DFT results

According to DFT-r2SCAN, Sr$_{2}$Rh (space group Pnma) has a ΔE$_{f}$ of -0.14 eV atom⁻¹.
According to DFT-PBE, Si$_{3}$H$_{2}$ (space group Pmna) has a ΔE$_{f}$ of 0.02 eV atom⁻¹.
At the DFT-HSE06 level, orthorhombic sodium tantalate (space group Pnma) shows a ΔE$_{f}$ of -2.74 eV atom⁻¹. Experimentally, NaTaO3 (Pnma) has a formation enthalpy of -2.856 eV/atom (orthorhombic perovskite, powder, 298 K, oxide melt solution calorimetry with thermochemical cycle).
According to DFT-r2SCAN, LuZr$_{2}$B$_{2}$ (space group P6$_{3}$/mmc) has a ΔE$_{f}$ of -0.57 eV atom⁻¹.
At the r²SCAN+U level, rhombohedral bismuth ferrite shows a ΔE$_{f}$ of -1.53 eV atom⁻¹.
At the DFT-r2SCAN level, CdGaAlTe$_{4}$ (space group Pc) shows a ΔE$_{f}$ of -0.52 eV atom⁻¹.
According to DFT-r2SCAN, CaZn$_{2}$N$_{2}$ (space group I4/mmm) has a ΔE$_{f}$ of -0.24 eV atom⁻¹.
At the DFT-r2SCAN level, CoTeO$_{2}$F$_{2}$ (space group I4$_{1}$md) shows a ΔE$_{f}$ of -1.56 eV atom⁻¹.
At the r²SCAN+U level, MnRuF$_{8}$ (space group C222$_{1}$) shows a ΔE$_{f}$ of -2.19 eV atom⁻¹.
At the DFT-PBE level, ScNi$_{2}$Al$_{5}$ (space group Immm) shows a ΔE$_{f}$ of -0.49 eV atom⁻¹.
According to DFT-PBE, Sc3V2Si4 (space group P21/c) has a ΔE$_{f}$ of -0.70 eV atom⁻¹.
According to DFT-r2SCAN, YCo$_{2}$Ge$_{2}$ (space group I4/mmm) has a ΔE$_{f}$ of -0.55 eV atom⁻¹.
According to DFT-r2SCAN, KFe2Te3 (space group P21/m) has a ΔE$_{f}$ of -0.48 eV atom⁻¹.
According to r²SCAN+U, GdVO$_{3}$ (space group Pnma) has a ΔE$_{f}$ of -3.24 eV atom⁻¹.
According to DFT-r2SCAN, MnIr$_{2}$Al$_{4}$ (space group R$\bar{3}$m) has a ΔE$_{f}$ of -0.85 eV atom⁻¹.
According to DFT-PBEsol, monoclinic copper(II) fluoride (space group P2$_{1}$/c) has a ΔE$_{f}$ of -1.47 eV atom⁻¹. Measurements on CuF2 (P21/c) find a formation enthalpy of -128 kcal/mol (298 K).
According to DFT-r2SCAN, Na$_{4}$MoO$_{5}$ (space group F$\bar{4}$3m) has a ΔE$_{f}$ of -1.88 eV atom⁻¹.
According to DFT-r2SCAN, potassium tetraselenoantimonate (space group R3c) has a ΔE$_{f}$ of -1.03 eV atom⁻¹.
According to DFT-r2SCAN, SrMn$_{2}$AsF$_{3}$ (space group I$\bar{4}$m2) has a ΔE$_{f}$ of -2.48 eV atom⁻¹.
At the DFT-r2SCAN level, magnesium pyrosulfate (space group P$\bar{1}$) shows a ΔE$_{f}$ of -1.79 eV atom⁻¹.
At the DFT-r2SCAN level, NaPSeS$_{2}$ (space group P2$_{1}$) shows a ΔE$_{f}$ of -0.64 eV atom⁻¹.
According to DFT-r2SCAN, LiCuSe (space group F$\bar{4}$3m) has a ΔE$_{f}$ of -0.74 eV atom⁻¹.
At the r²SCAN+U level, Y$_{4}$Fe$_{3}$O$_{12}$ (space group P$\bar{1}$) shows a ΔE$_{f}$ of -2.75 eV atom⁻¹.
According to r²SCAN+rVV10, K2NaSb (space group P63/mmc) has a ΔE$_{f}$ of -0.58 eV atom⁻¹.
According to r²SCAN+U, MnO (space group Pmmn) has a ΔE$_{f}$ of -1.92 eV atom⁻¹. When MnO (cubic, Fm-3m) is measured, the formation enthalpy is -385 kJ/mol (298 K).
According to DFT-PBE, Cs$_{5}$Au$_{2}$Bi (space group R$\bar{3}$m) has a ΔE$_{f}$ of -0.30 eV atom⁻¹.
According to DFT-PBEsol, BaNb$_{2}$(CN)$_{8}$ (space group P422) has a ΔE$_{f}$ of 0.26 eV atom⁻¹.
At the DFT-r2SCAN level, SrRhF6 (space group R-3) shows a ΔE$_{f}$ of -2.68 eV atom⁻¹.
According to r²SCAN+U, NaCrTcO4 (space group Cm) has a ΔE$_{f}$ of -2.03 eV atom⁻¹.
At the r²SCAN+rVV10 level, CsBa$_{2}$BrCl$_{4}$ (space group I4/mcm) shows a ΔE$_{f}$ of -2.73 eV atom⁻¹.
At the DFT-r2SCAN level, Mg3BN3 (space group P4/mmm) shows a ΔE$_{f}$ of -0.99 eV atom⁻¹.
According to DFT-r2SCAN, K$_{4}$FeTe$_{3}$O$_{12}$ (space group R$\bar{3}$m) has a ΔE$_{f}$ of -1.45 eV atom⁻¹.